AuRb₂K₃O₂Te (P4̄m2) | TM | enthalpy of formation: -1.05 eV per atom
MoMn₂N (P6̄m2) | HSE06 (remark: doubtful: it includes the strain energy of another functional's geometry) | enthalpy of formation: 0.62 eV per atom
W₃Si₂ (P4/mbm), (001) biaxial strain, ε = +2% | HISS+SOC | atomic volume: 14.3 Å^3/atom
Ni₉CrSc₂ (P4/mmm), +1.5% [001] uniaxial strain, lateral dimensions fixed | BEEF-vdW | net magnetization: 0.09 μ_B/atom
ordered Na₀.₈Li₀.₂I (R3̄m) | PBEsol | electron effective mass: 0.26 m_e
InFeHf₂ (P4/mmm) | PBEsol (remark: doubtful) | optical extinction coefficient at a wavelength of 193 nm: 2.599
IrV₁₁ (Immm) | AM05 | average DOS within approximately ±0.4 eV of the Fermi level: 1.250 states/eV per atom
Al4As3Sb (I-42m) | PBEsol | calculated energy band gap: 0.99 eV
CsAgCdS2 (P2/c) | r2SCAN | density: 4.827 g/cm3 | ⟨d_NN⟩: 2.658 Å | a-axis length: 7.846 Å | unit-cell parameter b: 6.232 Å | unit cell dimension c: 6.437 Å | conventional unit cell angle β: 114.2 deg
InBAs₂ (R3m) | r2SCAN | enthalpy of formation: 0.14 eV per atom
SnAlV₆ (P3) | PBEsol | atomic volume: 14.1 Å^3/atom
Pd₂Fe₅Mn (Pmmm), (001) biaxial strain, ε = -2% | r2SCAN | average DOS within approximately ±0.2 eV of the Fermi level: 0.691 states/eV per atom | spin polarization near E_F: -61.90 % | highest spin magnetic moment among all atomic sites: 3.843 Bohr magnetons | E_strained − E_unstrained: 3.383 meV atom⁻¹ | direction-averaged in-plane stress σ_ip (positive for tension): -1.459 GPa
TaReTe4 (Pmmn) | TASK | calculated energy band gap: 0.72 eV
ordered SrSe₀.₂₅Te₀.₇₅ (Cmmm), -1.2% uniaxial strain parallel to [100] | HSE06 | a-axis length: 9.218 Å | unit-cell parameter b: 13.20 Å | unit cell dimension c: 4.686 Å | density: 4.731 g/cm3 | ⟨d_NN⟩: 3.256 Å | shortest Te–X distance (X in the first shell): 3.287 Å
Rh5RuAl6 (Cmmm) | r2SCAN | density: 8.168 g/cm3 | ⟨d_NN⟩: 2.565 Å | a-axis length: 4.207 Å | unit-cell parameter b: 12.62 Å | unit cell dimension c: 5.953 Å | average distance from the Ru site to its 14 nearest neighbors: 2.742 Å
MnCrFe₂ (Fm3̄m) | r2SCAN (remark: doubtful) | density: 7.402 g/cm3 | ⟨d_NN⟩: 2.516 Å | a-axis length: 5.811 Å | average distance from the Fe site to its 8 nearest neighbors: 2.516 Å
Fe2CoPd (Cmmm), +0.5% biaxial strain in the (001) plane | r2SCAN | average DOS within approximately ±0.2 eV of the Fermi level: 0.535 states/eV per atom | spin polarization near E_F: -53.54 % | highest spin magnetic moment among all atomic sites: 3.063 Bohr magnetons
L12 Pd₃Ti, (111) biaxial strain, ε = +2.4% | r2SCAN (remark: without LO-TO splitting) | maximum zone-center phonon frequency (no LO-TO splitting): 210 cm⁻¹
NiAs-type PtSn (P63/mmc), +2.4% shear strain between [11-20] and [1-100] | PBEsol | calculated energy band gap: 0.00 eV [measured: unstrained PtSn (B8_1, P63/mmc): band gap 0 eV (a metal, no gap)]
Sr₁₀N₄SeS₃ (P1) | HSE06 | electron effective mass: 0.30 m_e
GaAlO₃ (R3c) | v2-sregTM | calculated energy band gap: 4.29 eV [measured: GaAlO3 (alloy, R-3c): band gap 6.45 eV (film, XPS energy-loss onset)]
ordered Cs₀.₅K₂.₅P (P3m1) | r2SCAN | enthalpy of formation: -0.33 eV per atom
Co₆W₇ (R3̄m), (101̄0) biaxial strain, ε = +2.4% | EAM (force field) | atomic volume: 14.5 Å^3/atom
Hg₄PbSeTe₄ (Imm2) | r2SCAN-L | enthalpy of formation: -0.16 eV per atom